Computed values

crystal & symmetry & case & measured & theory & heat of formation [eV atom⁻¹] \\
\hline
rhombohedral PrNaSe$_{2}$ & R-3m, no. 166 & - & - & r2SCAN+rVV10 & -1.95 \\
orthorhombic SnCu$_{2}$K$_{2}$Te$_{4}$ & Fmm2, no. 42 & - & - & r2SCAN+rVV10 & -0.56 \\
trigonal CdMg$_{2}$TeSe$_{2}$ & P3m1, no. 156 & - & - & r2SCAN+rVV10 & -1.09 \\
cubic V$_{4}$Mn$_{3}$GdO$_{12}$ & Im-3, no. 204 & - & - & r2SCAN+rVV10 & -2.68 \\
tetragonal Ba$_{3}$GeO$_{5}$ & I4/mcm, no. 140 & - & - & r2SCAN+rVV10 & -2.81 \\
monoclinic silver manganese fluoride AgMnF4 & P2_1/c & - & - & r2SCAN+U & -2.28 \\
SmRh3 & Pm-3m & - & - & r2SCAN meta-GGA & -0.43 \\
monoclinic ordered Mg$_{2}$Ta$_{0.875}$Nb$_{0.125}$N$_{3}$ & Pm, no. 6 & - & - & r2SCANh & -1.27 \\
In3GaSnSb2Te & Cm & - & - & r2SCAN+rVV10 & -0.19 \\
monoclinic Ba$_{5}$Si$_{8}$O$_{21}$ & C2/c, no. 15 & - & - & r2SCAN+rVV10 & -3.23 \\
TaCr2 & P63/mmc & - & TaCr2 (Fd-3m): formation enthalpy -26.99 kJ/mol (298 K, heat capacity combined with earlier thermochemical measurements) & DFT-LDA & -0.09 \\
Co & Fm-3m & no spin & Co (β, fcc, Fm-3m): formation enthalpy 0.11 kcal/mol (298 K, relative to α hexagonal Co) & r2SCAN+rVV10 & 0.48 \\
tetragonal ordered Ba$_{0.8}$Ca$_{0.2}$TiO$_{3}$ & P4/mmm, no. 123 & - & - & r2SCAN+U & -3.40 \\
orthorhombic CoLaGe$_{2}$ & Cmcm, no. 63 & - & - & r2SCAN meta-GGA & -0.66 \\
LaMgSi & I4/mmm & - & - & r2SCAN+rVV10 & -0.58 \\
orthorhombic ZrHfP & Pnma, no. 62 & - & - & r2SCAN meta-GGA & -1.14 \\